{"formula": "ZnGaInO4", "sg": "R3m, rhombohedral", "experiment": "ZnGaInO4 (phase not stated): band gap = 3.4 eV", "xc": "evGW0@PBEsol", "theoretical band gap [eV]": 3.19}
{"formula": "Y2Pt2In", "sg": "Immm", "xc": "r2SCAN+rVV10", "formation energy [eV per atom]": -1.14}
{"formula": "Cu2ScInO2Te2", "sg": "P4mm, tetragonal", "xc": "r²SCAN", "volume [Å³ per atom]": 17.8}
{"formula": "InSbGeTe4", "sg": "R3m, rhombohedral", "case": "-1% (0001) biaxial strain", "xc": "rVV10", "remark": "without LO-TO splitting", "highest zone-center phonon [cm⁻¹]": 160}
{"formula": "Ta5Ge", "sg": "P2/m", "xc": "MS1", "theoretical band gap [eV]": 0.00}
{"formula": "Cu4Ru", "sg": "R-3m, rhombohedral", "xc": "GGA-PBEsol", "remark": "without LO-TO splitting", "highest zone-center phonon [cm⁻¹]": 258}
{"formula": "Sn3S2Te4", "sg": "P3m1, trigonal", "xc": "rVV10", "density of states within about 0.2 eV of the Fermi level [states/eV per atom]": 0.625}
{"formula": "Al3Sr2", "sg": "Fdd2, orthorhombic", "xc": "r2SCAN+D3(BJ)+SOC", "formation energy [eV per atom]": -0.22}
{"formula": "wurtzite BAs", "sg": "P63mc", "case": "+0.5% biaxial strain in the (10-10) plane", "experiment": "unstrained BAs (F-43m): volume = 13.63 Å³/atom (diffraction)", "xc": "GGA-PBEsol", "volume [Å³ per atom]": 13.7}
{"formula": "Al2BaSiSe6", "sg": "P1, triclinic", "case": "+2.4% (010) biaxial strain, out-of-plane dimension fixed", "xc": "GW (G0W0 from HSE06)", "theoretical band gap [eV]": 4.23}
{"formula": "montroydite (HgO)", "sg": "Pnma", "xc": "DFT-LDA", "lowest optical phonon at the zone centre (negative if imaginary) [cm⁻¹]": 35.64}
{"formula": "In2Ga2P3As", "sg": "Cmm2", "xc": "GGA-PBEsol", "formation energy [eV per atom]": -0.26}